Experiment gives ZnTe (P63mc) a band gap of 2.3 eV (nanostructure, micro-photoluminescence of single nanowires at room temperature). Within AM05, wurtzite zinc telluride [P6$_3$mc] ([11-20]–[0001] shear strain: +2.4%) is found to have a calculated min. direct gap of 1.247 eV.
Within HSE06, rhombohedral Mg$_3$Nb$_2$O$_8$ [R-3m] is found to have a calculated min. direct gap of 6.175 eV.